DFT results

* NiC2N2SeS (Cm), uud state: r2SCAN+rVV10 largest spin moment on one atom 1.428 μB
* intermetallic V5CrFe4 (P4/mmm): DFT-r2SCAN (remark: doubtful) volume 12.8 Å³ per atom
* Mg3In2Ge3 (Immm): PET-OMAD-S (machine-learned potential) energy of formation -0.05 eV per atom
* Sc4BiSe3 (scandium bismuth selenide) (Pmmm): LAK (remark: doubtful: it includes the strain energy of another functional's geometry) energy of formation -1.30 eV per atom
* Al6NP4As (P3m1), at 2 GPa: MS1 theoretical band gap 0.70 eV
* SrWF6 (strontium tungsten fluoride) (Fm-3m): WC (remark: without LO-TO splitting) top optical phonon 665 cm⁻¹
* intermetallic YbPd2Pt (P4/mmm), -1.6% equibiaxial strain in (001): DFT-r2SCAN (remark: doubtful) lattice constant c 4.098 Å, mean distance to the nearest neighbour 2.855 Å, shortest distance from Yb to its first shell of neighbours 2.855 Å, longest distance from Yb to its first shell of neighbours 2.876 Å
* C8H7SbS2 (P21): N12 (remark: doubtful: it includes the strain energy of another functional's geometry) energy of formation 0.16 eV per atom
* ordered Zn0.5Hg0.5S0.25Se0.5Te0.25 (Amm2): Stillinger-Weber (force field) volume 25.9 Å³ per atom
* Zr3Si3N8 (R3): PET-OMat-S (machine-learned potential) lowest optical phonon at the zone centre (negative if imaginary) 107.4 cm⁻¹
* SrMoNO2 (P4/mmm): DFT (LDA) theoretical band gap 0.00 eV
* intermetallic La4CuAg2In (R-3m): DFT-HSE06 theoretical band gap 0.00 eV
* intermetallic WAl8 (I4/mmm), +2% biaxial strain in (001), no Poisson relaxation: DFT-HSE06 theoretical band gap 0.00 eV
* ordered YSc0.5Ga0.5N2 (Fmmm): DFT-r2SCAN energy of formation -1.50 eV per atom
* RbZnInCl6 (rubidium zinc indium chloride) (P312): SevenNet-0 (machine-learned potential) volume 30.8 Å³ per atom
* HfZrTaSe6 (hafnium zirconium tantalum selenide) (Cm): rVV10 (remark: without LO-TO splitting) top optical phonon 238 cm⁻¹
* In3Cu2Co2Sb3 (indium copper cobalt antimonide) (P3m1): PET-OMat-S (machine-learned potential) (remark: without LO-TO splitting) top optical phonon 207 cm⁻¹
* Ca3Se2S (Pm): DFT-r2SCAN mean electron mass 0.35 electron masses
* intermetallic Fe3CoPt2Ni2 (Pmmm), uniaxial [100] strain of -1.5%: DFT-PBEsol volume 12.0 Å³ per atom
* LaZn4Ga2 (Cmmm): DFT-PBEsol density of states within about 0.2 eV of the Fermi level 0.322 states/eV per atom, shear modulus (Hill average) 41.21 GPa, Young's modulus (Hill average) 106.0 GPa, Poisson's ratio (Hill average) 0.286, longitudinal speed of sound in a polycrystal 4.339 km/s, transverse speed of sound in a polycrystal 2.375 km/s
* RbUO3Cl (P21/m), uniaxial [100] strain of +3%: r2SCAN+SOC energy relative to the unstrained cell 2.475 meV/atom, uniaxial stress, positive in tension 1.219 GPa
* Ag2ScAlO4 (R-3m): DFT-r2SCAN (remark: doubtful) hole mass (harmonic mean over directions) 1.179 m_e
* ordered KTa0.5Nb0.5O3 (Cm): DFT-r2SCAN energy of formation -2.85 eV per atom
* intermetallic PtCu3Al6 (P3m1), +2.4% equibiaxial strain in (0001): DFT (LDA) density of states within about 0.2 eV of the Fermi level 0.278 states/eV per atom
* C4H6N4O3S2 (P-1): TASK theoretical band gap 3.97 eV
* intermetallic AlW4 (I4/m): DFT-r2SCAN bulk modulus 268 GPa
* C2H7N3S2 (P-1), at 3 GPa: PBEsol+D3 (remark: doubtful: the cell may not be fully relaxed) theoretical smallest direct gap 1.304 eV
* Mn2Ga2S5 (P-3m1), spins ferromagnetic: DFT-HSE06 theoretical band gap 1.14 eV [experimental value: Mn2Ga2S5 (P-3m1): band gap 1.58 eV (powder, diffuse reflectance)]
* L10 MnPd: DFT-PBEsol (remark: not the ground state) lowest optical phonon at the zone centre (negative if imaginary) 198.9 cm⁻¹
* intermetallic MnAl (Pm-3m): OFR2 net moment 0.95 μB per atom
* Ca2WInO6 (calcium tungsten indium oxide) (Fm-3m), at 6 GPa: DFT-PBEsol (remark: doubtful: the average over energy may be far from the value at the Fermi level itself, and can even change the other way) density of states within about 0.2 eV of the Fermi level 0.695 states/eV per atom
* intermetallic AgRu (P4/mmm): WC energy of formation 0.65 eV per atom